Within HSE06, Zn7S2Te5 (R3m) is found to have a calculated Eg^dir of 1.297 eV. Within LDA, ZrMnIrSn (F-43m) (on the lattice of TiMnIrSn) is found to have a calculated Eg^dir of 0.204 eV. Within r²SCAN, Ba2Ca2Cd2AsPBi2 (Cm) is found to have a calculated Eg^dir of 0.624 eV. Within r²SCAN, ZrSe2O6 (P-3m1) (-1.5% biaxial strain in the (0001) plane) is found to have a calculated Eg^dir of 4.466 eV. Within HSE06, CsKNa2Cd4P4 (I4mm) (on the lattice of CsKNa2Mg4P4) is found to have a calculated Eg^dir of 0.890 eV. Within r2SCAN+D3(BJ)-ATM, monoclinic Cu2SiS3 (Cc) (+1.5% biaxial strain in the (001) plane) is found to have a calculated Eg^dir of 1.656 eV. In experiments on unstrained Cu2SiS3 (Cc), the band gap is 2.56 eV (powder). Within GW (G₀W₀@HSE06), Pb5ZnSe6 (C2/m) (+3% uniaxial strain along [001]) is found to have a calculated Eg^dir of 1.118 eV. LaTaN2O (P21/c) was studied in r2SCAN0, where its calculated Eg^dir equals 3.399 eV. Experimentally, LaTaN2O (alloy, Imma) has a band gap of 2.0 eV (optical measurement). Within evGW@r2SCAN, Ca3V2O8 (C2/m) (-1.5% uniaxial strain along [010]) is found to have a calculated Eg^dir of 7.194 eV. When unstrained Ca3V2O8 (R3c) is measured, the optical gap is 3.5 eV (fundamental absorption boundary, optical absorption). Within HSE06, Li4CuBr5 (R3m) (+1% uniaxial strain along [11-20]) is found to have a calculated Eg^dir of 3.346 eV, a strain-induced change in total energy of -0.103 meV atom⁻¹ and a uniaxial tensile stress (negative in compression) of 0.298 GPa. MgTiF6 (R-3) was studied in evGW0@r2SCAN, where its calculated Eg^dir equals 10.04 eV. Within HSE06, NaBaHgBi (F-43m) (+0.5% biaxial strain in the (111) plane) is found to have a calculated Eg^dir of 1.067 eV, a strain-induced change in total energy of 0.111 meV atom⁻¹ and a mean in-plane stress σ∥ (positive = tensile) of 0.183 GPa.